DFT results

With CHGNet 0.3.0 (machine-learned potential), we obtain for MgPbLi2P2O8 [P-3, No. 147] (-0.8% [11-20] uniaxial strain) an energy relative to the unstrained cell of 0.213 meV/atom and a uniaxial stress, positive in tension of -0.719 GPa.
In experiments on unstrained SnO2 (cassiterite, P42/mnm), a = 4.73, c = 3.18 Å. In experiments on unstrained SnO2 (tetragonal, P42/mnm), the density is 6.85 g/cm³ (298 K). With r2SCAN meta-GGA, we obtain for rutile tin dioxide [P4_2/mnm, No. 136] (-2% (110) biaxial strain) a lattice constant a of 4.732 Å, a lattice constant c of 3.137 Å, a density of 7.130 g/cm³, a mean distance to the nearest neighbour of 2.030 Å, a shortest distance from Sn to its first shell of neighbours of 2.014 Å and a longest distance from Sn to its first shell of neighbours of 2.066 Å.
Calculations on MgCa [Pm-3m, No. 221] with MS2 yield a calculated band gap of 0.00 eV.
Calculations on Al7Rh [Pmmm, No. 47] with MACE-MPA-0 (machine-learned potential) (remark: without LO-TO splitting) yield a highest zone-center phonon of 356 cm-1.
Calculations on vacancy-ordered double perovskite cesium tellurium chloride (-1% (001) biaxial strain) with DFT (PBE) yield a calculated smallest direct gap of 2.816 eV.
In the lab, unstrained TiO2 (P42/mnm) shows a volume of 10.39 Å³/atom (diffraction). Calculations on rutile titanium dioxide [P4_2/mnm, No. 136] (+1.2% (100) biaxial strain) with DFT (PBEsol) yield a volume of 10.4 Å³/atom.
With DFT (PBE), we obtain for Fe3Dy4C6 [R-3m, No. 166] a volume of 14.3 Å³/atom.
With r2SCAN meta-GGA, we obtain for TiVCN [R3m, No. 160] (+1.2% [0001] uniaxial strain) a lattice constant a of 2.960 Å, a lattice constant c of 14.79 Å, a density of 5.541 g/cm³, a mean distance to the nearest neighbour of 2.089 Å, a shortest distance from V to its first shell of neighbours of 2.061 Å and a longest distance from V to its first shell of neighbours of 2.121 Å.
Calculations on Pt3PdGeSi3 [Pm] with revTPSS yield a density of states within about 0.2 eV of the Fermi level of 0.252 states/eV per atom.
Calculations on B4N3P [Cm, No. 8] with GFN1-xTB (tight binding) yield a hole mass (harmonic mean over directions) of 0.545 m_e.
With DFT (PBE), we obtain for NbZr2Hf2N5 [I4/mmm, No. 139] (+2% (110) biaxial strain) (remark: doubtful) an energy relative to the unstrained cell of 16.96 meV/atom.
With DFT-LDA, we obtain for W3MoSe3Te5 [Pm] (+1.6% uniaxial strain along [010]) a volume of 23.0 Å³/atom.
With HSE06 hybrid DFT, we obtain for Ta2Sn2Pb4O13 [Imm2, No. 44] a calculated band gap of 2.46 eV.
Calculations on GeSc2TiO6 [R3, No. 146] with r2SCAN meta-GGA (remark: doubtful) yield an electron effective mass of 2.53 m_e.
With r²SCAN+D3(BJ), we obtain for lithium sulfide [Fm-3m, No. 225] (lattice parameters set to Li2Se values) a hole mass (harmonic mean over directions) of 0.801 m_e, a shear modulus (Hill average) of 27.41 GPa, a Young's modulus (Hill average) of 59.40 GPa, an elastic constant C11 of 64.85 GPa and an elastic constant C12 of 3.23 GPa.
With WC, we obtain for PtPdZn2 [Pmmm] (-2% biaxial strain in the (001) plane) a density of states at the Fermi level of 0.197 states/eV per atom, a mean Fermi velocity of 11.28 10⁵ m/s, an energy relative to the unstrained cell of 10.77 meV/atom and a mean in-plane stress, positive in tension of -6.052 GPa.
With MACE-MPA-0 (machine-learned potential), we obtain for Nb2LiNaO6 [R3, No. 146] a volume of 12.0 Å³/atom.
With SevenNet-l3i5 (machine-learned potential), we obtain for VGeAl [Fdd2, No. 43] a volume of 14.6 Å³/atom.
Calculations on In3GaAs4 [R3m, No. 160] with DFT (PBE) yield a lattice constant a of 4.299 Å, a lattice constant c of 42.19 Å, a density of 5.265 g/cm³ and a mean distance to the nearest neighbour of 2.604 Å.
With optB88-vdW, we obtain for Rb4CrS4 [P-43m] (remark: doubtful: it includes the strain energy of another functional's geometry) a formation energy of -1.27 eV/atom.
Calculations on Na6Cl5Br [Cmmm, No. 65] with DFT (PBE) yield a lowest optical phonon at the zone centre (negative if imaginary) of 61.90 cm⁻¹, a mean electronic relative permittivity of 2.542 and a long-wavelength refractive index (mean over directions) of 1.594.
With SevenNet-l3i5 (machine-learned potential), we obtain for Ba2CsPBr2 [P-6m2, No. 187] a lowest optical phonon at the zone centre (negative if imaginary) of 27.24 cm⁻¹.
With DFT (PBEsol), we obtain for InScO3 [C2/m] a volume of 12.6 Å³/atom.
Calculations on NiMn2 [P4/nmm, No. 129] with MACE-MPA-0 (machine-learned potential) yield a formation energy of -0.03 eV/atom.
Calculations on Al2PAs [P3m1, No. 156] (-2% (0001) biaxial strain) with r2SCAN meta-GGA (remark: without LO-TO splitting) yield a highest zone-center phonon of 480 cm-1.
With DFT (PBE), we obtain for Ti2N2S [Cmc2_1, No. 36] (remark: doubtful) a hole mass (harmonic mean over directions) of 1.566 m_e.
Calculations on AlGa3N4 [Pm, No. 6] (-1% (001) biaxial strain) with DFT (PBEsol) yield a lattice constant a of 5.090 Å, a lattice constant b of 3.133 Å, a lattice constant c of 5.511 Å, a density of 5.520 g/cm³, a mean distance to the nearest neighbour of 1.911 Å and a shortest distance from Ga to its first shell of neighbours of 1.927 Å.
Calculations on B2NP [R3m] (+0.8% uniaxial strain along [0001]) with rev-vdW-DF2 yield a calculated band gap of 0.44 eV.
With CHGNet 0.3.0+D3(BJ) (machine-learned potential), we obtain for SnHfO4 [Cmmm, No. 65] (biaxially strained by +2.4% in the (001) plane, cell otherwise fixed) an energy relative to the unstrained cell of 15.66 meV/atom and a mean in-plane stress, positive in tension of 7.947 GPa.
Calculations on Na2PNO6 [Pm, No. 6] with AM05 yield a formation energy of -1.48 eV/atom.
With DFT (PBE), we obtain for 4H-germanium (-1.5% (0001) biaxial strain) an energy relative to the unstrained cell of 5.223 meV/atom and a mean in-plane stress, positive in tension of -2.337 GPa.
With DFT (PBEsol), we obtain for WO3 [P4/nmm] (-1.5% biaxial strain in the (100) plane) an energy relative to the unstrained cell of 5.772 meV/atom and a mean in-plane stress, positive in tension of -4.279 GPa.